| formula | space group | system | method | remark | ionization potential (IP) [eV] | observed |
|---|---|---|---|---|---|---|
| MgCd3S3Se | #156 | (11-20) slab, film thickness 6.2 Å | DFT-PBEsol | - | 6.0 | - |
| vanadium(IV) selenide | - | two-dimensional crystal | DFT (r2SCAN) | - | 5.9 | - |
| Cs2BaCd2Te4 | #12 | (010) slab, film thickness 4.7 Å | PBEsol+D3(BJ) | - | 3.9 | - |
| Li3Ba2NbN4 | #15 | (001) slab, film thickness 14.3 Å | HISS+SOC | - | 3.7 | - |
| titanium orthosilicate | #113 | (001) slab, film thickness 17.1 Å | DFT (r2SCAN) | - | 5.1 | - |
| K2Li2HfSe4 | #12 | (010) slab, film thickness 4.0 Å | hybrid DFT (HSE06) | - | 5.3 | - |
| ceria (CeO2) | Fm-3m | (111) surface, 9.3 Å film | DFT (r2SCAN) | - | 6.5 | CeO2 (Fm-3m): ionisation energy 7.7 eV (film, (111) face, photoelectron spectroscopy) |
| AsS2 | - | two-dimensional crystal | DFT-PBEsol | - | 5.5 | - |
| Cs2Cd2OSe2 | C2/m | (010) surface, 10.8 Å film | hybrid DFT (HSE06) | - | 5.0 | - |
| potassium hexafluoroiridate(V) | #166 | (11-20) slab, film thickness 11.4 Å | HISS | - | 9.6 | - |
| CsRbIn2O2 | #8 | (010) slab, film thickness 5.3 Å | HSE03+SOC | doubtful: the cells may differ in a second way, such as a distortion that only some of them made, so their differences needn't come from the stated change | 3.0 | - |
| CaTiSb2 | R3m | (11-20) surface, 4.0 Å film | MGGAC | - | 4.8 | - |
| ZnTiN2 | Pna21 | (010) surface, 13.0 Å film | DFT (LDA) | - | 4.8 | - |
| In5PAs2Sb2 | #119 | (100) slab, film thickness 4.4 Å | DFT-PBEsol | - | 4.7 | - |
| In2Si2Te5S | - | sheet | PBEsol+D3(BJ) | doubtful | 5.4 | - |
| CoVO4 | #12 | (100) slab, film thickness 16.6 Å | hybrid DFT (HSE06) | - | 9.5 | - |